compound; symmetry; system; expt.; functional; remark; result
ordered Ta0.5Nb0.5N; Pmm2; -; -; DFT-PBEsol; -; mean atomic volume 10.7 Å³ per atom
D0a MoNi3; -; -; volume 11.90 Å³/atom (diffraction); DFT-r2SCAN; -; mean atomic volume 11.6 Å³ per atom
lead monoselenide; -; freestanding sheet, 180°-twisted bilayer, Pb-on-Pb stacking; -; rev-vdW-DF2; doubtful; valence band maximum below the vacuum level 6.19 eV
Ti5Nb; Cm; -; -; DFT-PBE; -; density of states within about 0.4 eV of the Fermi energy 1.375 states/eV per atom
Ti4Al2BiSb; Pmm2; (2,2) superlattice; -; DFT-PBE; -; formation enthalpy -0.18 eV atom⁻¹
La2CF; R-3m; -; -; PET-MAD-S 1.6 (machine-learned potential); -; "shear modulus (VRH average) 48.18 GPa; polycrystalline Young's modulus (Hill) 117.5 GPa; stiffness matrix element C11 141.0 GPa; stiffness matrix element C12 41.45 GPa; stiffness matrix element C13 38.56 GPa; stiffness matrix element C33 113.7 GPa"
Sb2SSeTe; -; sheet, two layers, parallel, Te over Se; -; PBEsol+D3(BJ); doubtful; electron affinity χ 5.45 eV
BaSrMg4Bi4; P-3m1; 1 + 1 superlattice; -; HSE06@PBE; -; calculated E_gap 1.00 eV